cubic Li₂PtGa in No. 216; DFT-PBE; theoretical density: 8.214 g cm⁻³; mean nearest-neighbor separation: 2.635 angstrom; unit-cell parameter a: 6.085 angstrom; average nearest-neighbor distance at the 8-coordinate Pt site: 2.635 angstrom [measured: a = 6.069 Å (diffraction)]
rhombohedral ScYO₃ in No. 148; DFT (LDA); theoretical density: 4.844 g cm⁻³; mean nearest-neighbor separation: 2.083 angstrom; unit-cell parameter a: 5.470 angstrom; lattice parameter c: 14.44 angstrom; average nearest-neighbor distance at the 6-coordinate Y site: 2.253 angstrom [measured: ScYO3 (perovskite, Pnma): density 4.931 g/cm³ (from unit-cell volume)]
cubic LAO, (001)-plane biaxial strain: -0.75%; DFT-PBEsol; theoretical density: 6.662 g cm⁻³; mean nearest-neighbor separation: 2.034 angstrom; shortest O–X distance (X in the first shell): 1.874 angstrom; longest center-to-vertex distance in the O coordination polyhedron: 1.898 angstrom; out-of-plane strain ε⊥ for the (001) orientation: 0.550 % [measured: unstrained LaAlO3 (perovskite, R-3c): density 6.532 g/cm³ (from unit-cell volume)]
Hf4Ni3P8 in P-4m2; DFT-PBE; theoretical density: 8.439 g cm⁻³; mean nearest-neighbor separation: 2.449 angstrom; unit-cell parameter a: 3.586 angstrom; lattice parameter c: 17.41 angstrom; average distance from the Hf site to the atoms in its nearest-neighbour shell: 2.779 angstrom
NaCl-type tin monosulfide; DFT-PBE; theoretical density: 5.041 g cm⁻³; mean nearest-neighbor separation: 2.917 angstrom; unit-cell parameter a: 5.835 angstrom; average nearest-neighbor distance at the 6-coordinate Sn site: 2.917 angstrom [measured: a = 5.8 Å (diffraction); SnS (herzenbergite, Pnma): density 5.197 g/cm³ (calculated from X-ray cell)]
tetragonal CeB₂C₂ in No. 127; DFT-PBE; theoretical density: 5.663 g cm⁻³; mean nearest-neighbor separation: 1.777 angstrom; unit-cell parameter a: 5.377 angstrom; lattice parameter c: 3.768 angstrom; average nearest-neighbor distance at the 16-coordinate Ce site: 2.785 angstrom [measured: a = 5.39, c = 3.86 Å (neutron powder diffraction)]
trigonal ordered Mg₀.₂₅Cd₀.₇₅O in No. 156; DFT-PBEsol; theoretical density: 5.858 g cm⁻³; mean nearest-neighbor separation: 2.104 angstrom; unit-cell parameter a: 3.499 angstrom; lattice parameter c: 11.38 angstrom; average nearest-neighbor distance at the 4-coordinate Cd site: 2.173 angstrom
orthorhombic Ga₃AlN₃Sb in No. 25; DFT (LDA); theoretical density: 5.481 g cm⁻³; mean nearest-neighbor separation: 2.008 angstrom; unit-cell parameter a: 3.092 angstrom; cell parameter along the b axis: 3.142 angstrom; lattice parameter c: 12.47 angstrom; average nearest-neighbor distance at the 4-coordinate N site: 1.926 angstrom
Ga3B3N4P2 in P3m1; rev-vdW-DF2; theoretical density: 4.145 g cm⁻³; mean nearest-neighbor separation: 1.885 angstrom; unit-cell parameter a: 2.830 angstrom; lattice parameter c: 20.77 angstrom; average distance from the Ga site to the atoms in its nearest-neighbour shell: 1.900 angstrom
rhombohedral Sc₄In₃N₇ in No. 160; DFT-PBE; theoretical density: 6.064 g cm⁻³; mean nearest-neighbor separation: 2.287 angstrom; unit-cell parameter a: 3.265 angstrom; lattice parameter c: 55.40 angstrom
CO2 in P3121; DFT-PBE; theoretical density: 3.317 g cm⁻³; mean nearest-neighbor separation: 1.401 angstrom; unit-cell parameter a: 4.066 angstrom; lattice parameter c: 4.615 angstrom; minimum distance from C to any other atom: 1.401 angstrom [measured: CO2 (solid, Pa-3): density 1.565 g/cm³ (193 K)]
HfZrSi2 in P21/m; DFT-PBEsol; theoretical density: 7.968 g cm⁻³; mean nearest-neighbor separation: 2.578 angstrom
Ge3Se2S4 in P-1; r²SCAN+D3(BJ); theoretical density: 4.483 g cm⁻³; mean nearest-neighbor separation: 2.421 angstrom; unit-cell parameter a: 6.005 angstrom; cell parameter along the b axis: 6.006 angstrom; lattice parameter c: 6.895 angstrom; average nearest-neighbor distance at the 6-coordinate Ge site: 2.452 angstrom
In5N2Sb3 in R3m; DFT-PBEsol; theoretical density: 6.221 g cm⁻³; mean nearest-neighbor separation: 2.458 angstrom; unit-cell parameter a: 4.104 angstrom; lattice parameter c: 53.11 angstrom; average nearest-neighbor distance at the 4-coordinate N site: 2.344 angstrom
rock-salt zirconium monosulfide; DFT-PBE; theoretical density: 5.731 g cm⁻³; mean nearest-neighbor separation: 2.614 angstrom; unit-cell parameter a: 5.228 angstrom; average nearest-neighbor distance at the 6-coordinate Zr site: 2.614 angstrom [measured: a = 5.25 Å (cF8)]
hexagonal K₅NaSe₃ in No. 189; DFT-PBE; theoretical density: 2.228 g cm⁻³; mean nearest-neighbor separation: 3.098 angstrom; unit-cell parameter a: 9.012 angstrom; lattice parameter c: 4.825 angstrom; average distance from the K site to the atoms in its nearest-neighbour shell: 3.468 angstrom